DFT results

Crystal  Symmetry  Functional  Result  observed
YMnO3  P63cm  r2SCAN+rVV10  cell parameter a 6.093 angstrom; lattice parameter c 11.431 angstrom  a = 6.147, c = 11.437 Å (hexagonal ferroelectric, single crystal, 300 K, single-crystal X-ray diffraction)
diamond cubic Si  -  MS2  cell parameter a 5.434 angstrom  a = 5.43 Å (face-centred cubic)
rock-salt LaTe  Fm-3m  BLYP  cell parameter a 6.625 angstrom  a = 6.41 Å (rock-salt)
rutile NiF2  P42/mnm  HSEsol  cell parameter a 4.615 angstrom; lattice parameter c 3.043 angstrom  a = 4.65, c = 3.084 Å (diffraction)
1T-TiSe2  -  PBE0  cell parameter a 3.552 angstrom; lattice parameter c 6.699 angstrom  a = 3.54, c = 6.01 Å (1T)
scheelite-type WBaO4  I41/a  vdW-DF2  cell parameter a 5.748 angstrom; lattice parameter c 13.048 angstrom  a = 5.614, c = 12.715 Å (tetragonal)
CuDyGe  P63mc  optB86b-vdW  cell parameter a 4.235 angstrom; lattice parameter c 7.155 angstrom  a = 4.231, c = 7.179 Å (polycrystal, 300 K, powder XRD)
L12 Au3Pd  -  r²SCAN  cell parameter a 4.067 angstrom  -